ScGeSe (1 0 0) surface (P4/nmm), film 7.3 angstroms in thickness by r²SCAN+rVV10 => computed direct band gap 0.501 eV
TaC (P-62m) by DFT (PBEsol) => mean atomic volume 12 Å³ per atom; vs experimental value: TaC (Fm-3m): volume = 11.04 Å³/atom (diffraction)
HfTiZn2 (Fm-3m), neutral zinc vacancy defect, 32-site supercell, all Δμ = 0 relative to the elemental phases by MACE-MPA-0 (machine-learned potential) => defect formation energy 1.7 eV
KAgCO3 (Ibca), Si substituting for C, 1 in 4 by hybrid DFT (HSE06) => computed widest gap in the density of states around E_F 3.594 eV, computed highest occupied to lowest unoccupied eigenvalue gap 3.594 eV